First-principles data

| compound | symmetry | system | experiment | functional | remark | result |
|---|---|---|---|---|---|---|
| Cr$_{2}$TiS$_{4}$ | C2/m, #12 | [001] axis strained uniaxially by +2% | - | SevenNet-0 (machine-learned potential) | - | energy relative to the unstrained cell 2.050 meV/atom; uniaxial stress, positive in tension 1.930 GPa |
| MgSc4P4O | P-43m | - | - | HSE03 | - | calculated smallest direct gap 0.486 eV |
| ordered SnS$_{1.25}$Se$_{0.75}$ | P3m1, #156 | under biaxial strain of +2% in the (0001) plane | unstrained SnS1.25Se0.75 (alloy, P-3m1): optical gap 1.71 eV (300 K, piezoreflectance) | HSE03 | - | calculated band gap 0.91 eV |
| TiWO5 | I4mm | - | - | DFT-PBE | - | density 4.163 g/cm³; mean distance to the nearest neighbour 1.861 Å; lattice constant a 5.173 Å; lattice constant c 9.292 Å; mean distance from the Ti site to its 5 nearest neighbours 1.898 Å |
| MgCdGa$_{4}$O$_{8}$ | F-43m, #216 | - | - | SevenNet-0+D3(BJ) (machine-learned potential) | - | formation energy -1.98 eV per atom |
| MoTi$_{2}$N$_{3}$ | P-3m1, #164 | - | - | DFT-PBE | - | formation energy -1.21 eV per atom |
| Ag5In4Sn | Cm | +1% biaxial strain in the (010) plane | - | DFT-r2SCAN | - | lattice constant a 19.63 Å; lattice constant b 3.058 Å; lattice constant c 7.269 Å; density 8.510 g/cm³; mean distance to the nearest neighbour 2.918 Å; shortest distance from In to its first shell of neighbours 2.895 Å |
| TiSiO$_{4}$ | P2, #3 | under biaxial strain of -1.5% in the (100) plane | - | DFT-PBEsol | - | calculated smallest direct gap 4.044 eV |
| VFe$_{5}$Co$_{4}$ | P4/mmm, #123 | - | - | DFT-r2SCAN | doubtful | calculated band gap 0.00 eV |
| NbW$_{2}$MoS$_{8}$ | P3m1, #156 | at 1 GPa | - | rVV10 | doubtful | density of states within about 0.4 eV of the Fermi level 0.188 states/eV per atom |
| ordered InP$_{0.4}$As$_{0.6}$ | Imm2, #44 | - | - | DFT-PBE | - | lattice constant a 4.311 Å; lattice constant b 21.56 Å; lattice constant c 6.088 Å; density 5.052 g/cm³; mean distance to the nearest neighbour 2.619 Å; shortest distance from In to its first shell of neighbours 2.589 Å |
| Pb$_{4}$Hg$_{4}$S$_{7}$Se | Cm, #8 | - | - | DFT-PBE | doubtful: it includes the strain energy of another functional's geometry | formation energy -0.24 eV per atom |
| PbCdTe2 | R-3m | -1.2% uniaxial strain along [0001] | - | DFT (LDA) | - | density of states within about 0.2 eV of the Fermi level 0.150 states/eV per atom; mean Fermi velocity 5.168 10⁵ m/s; energy relative to the unstrained cell 0.563 meV/atom; uniaxial stress, positive in tension -0.514 GPa |
| NaCl-type RbBr | - | at 1 GPa | RbBr (Fm-3m) at ambient pressure: band gap 7.2 eV | revTPSS | - | calculated band gap 4.84 eV |
| PdAuAg$_{2}$ | Pmm2, #25 | (001) biaxial strain, ε$_{∥}$ = -3%, ε$_{⊥}$ = 0 | - | r²SCAN+rVV10 | - | calculated band gap 0.00 eV |
| Hf2PtNiSn2 | R3m | - | - | DFT-PBEsol | - | formation energy -0.84 eV per atom |